Computed values

## GaAl2B2N5 (No. 44)
MACE-MPA-0 (machine-learned potential) results
B0: 216 GPa

## Sr2Sc2Bi2S (No. 139), neutral strontium-on-bismuth antisite, supercell size: 35 atoms, reference: pure elements
r²SCAN+SOC results
remark: doubtful: it includes the strain energy of another functional's geometry
E_form: 4.66 eV

## In3Ga4As7 (No. 1), neutral gallium-on-indium antisite (site 1 of 3), supercell size: 28 atoms, reference: pure elements
DFT (PBEsol) results
E_form: -0.21 eV

## Ru5Co2 (No. 166), (11-20) surface plane, d_slab = 4.0 Å
DFT (PBEsol) results
density of states N(E) averaged over approximately EF ± 0.2 eV: 1.465 states/eV per atom
DOS spin polarization near EF: -18.18 %
largest single-site spin moment (m_max): 1.810 Bohr magnetons

## NiCu3Al2 (No. 12)
PET-OMat-S (machine-learned potential) results
volume: 12.7 Å3/atom

## Cs2SnCl2At2 (No. 139)
r2SCAN meta-GGA results
lattice parameter a: 5.649 Å
unit-cell edge length c: 19.39 Å

## FeCo5Ni2 (No. 139), (100) surface plane, d_slab = 3.5 Å
PBEsol+SOC results
work function: 4.69 eV

## Ag2HgSiS3Te (No. 8)
PET-MAD-S 1.6 (machine-learned potential) results
ΔHf: -0.35 eV/atom

## L10 FeNi (No. 123)
DFT (PBEsol) results
speed of sound (shear waves, polycrystal): 3.432 km s⁻¹
θD^el: 516.1 K
measured: FeNi (alloy, Fm-3m): Debye temperature = 419 K (from elastic constants, from low-temperature single-crystal elastic constants)

## Ba4Au3 (No. 2)
HSE06 hybrid DFT results
remark: doubtful: it includes the strain energy of another functional's geometry
ΔHf: -0.59 eV/atom

## SrAu5Ga (No. 119)
HSE06 hybrid DFT results
remark: doubtful: it includes the strain energy of another functional's geometry
ΔHf: -0.41 eV/atom

## LaNiGe (No. 194), (11-20) surface plane, d_slab = 4.1 Å
HISS results
work function: 3.91 eV

## Ag3Sn (P63/mmc)
r2SCAN meta-GGA results
lattice parameter a: 6.016 Å
unit-cell edge length c: 4.819 Å
mass density: 9.724 g/cm³
⟨dNN⟩: 2.957 Å
shortest interatomic distance: 2.946 Å
measured: a = 2.98 Å (hcp); Ag3Sn (Pmmn): density = 9.83 g/cm³ (aged filings)

## MnGa12 (Im-3), Fe substituting for Mn, 1 in 4
r2SCAN meta-GGA results
density of states N(E) averaged over approximately EF ± 0.4 eV: 0.382 states/eV per atom
DOS spin polarization near EF: -16.64 %
total magnetization of the cell: 10.84 Bohr magnetons
largest single-site spin moment (m_max): 3.462 Bohr magnetons

## Tl2SeBr6 (I4/m), (101) surface, 11.8 Å film
DFT-LDA results
VBM depth below vacuum: 6.87 eV

## KAgInCl6 (No. 5), (100) surface plane, d_slab = 6.9 Å
DFT (PBEsol) results
γ_surf: 0.13 J/m2

## La3In2Ge, thin (10-10)-oriented layer, around 9 Å in thickness, indices relative to the ordered structure's axes, outermost In exchanged for Ga
r2SCAN meta-GGA results
density of states N(E) averaged over approximately EF ± 0.2 eV: 0.641 states/eV per atom

## Mg5Rh4In (No. 123), neutral magnesium-site vacancy (site 1 of 3), supercell size: 40 atoms, reference: pure elements
optB88-vdW results
remark: doubtful: it includes the strain energy of another functional's geometry
E_form: 3.14 eV

## Cs3Rb2I5 (C2/m), (100) surface, 7.6 Å film
HSE06 hybrid DFT results
γ_surf: 0.21 J/m2

## Y4PdCu2Zn, thin (11-20)-oriented layer, thickness ≈ 7 Å, indexed as {110} in the underlying cubic cell
rev-vdW-DF2 results
work function: 3.54 eV

## In2Te3 (R-3c), (0001) surface, 10.0 Å film
PET-OMAD-S (machine-learned potential) results
γ_surf: -0.02 J/m2

## spinel GeCu2O4, chromium on the copper site, site fraction 1/8
DFT (PBEsol) results
remark: doubtful: it relaxed to a cell whose proportions differ from the given one's by over 8%
total magnetization of the cell: 2.356 Bohr magnetons
largest single-site spin moment (m_max): 2.438 Bohr magnetons

## CoPd7 (No. 12), ruthenium on the cobalt site, site fraction 1/4
r²SCAN+rVV10 results
density of states N(E) averaged over approximately EF ± 0.4 eV: 1.038 states/eV per atom
DOS spin polarization near EF: -30.16 %
total magnetization of the cell: 19.11 Bohr magnetons
largest single-site spin moment (m_max): 2.378 Bohr magnetons

## Nb4N5 (No. 87), (110) surface plane, d_slab = 19.3 Å
MS-PBEl results
remark: doubtful: it includes the strain energy of another functional's geometry
γ_surf: 2.03 J/m2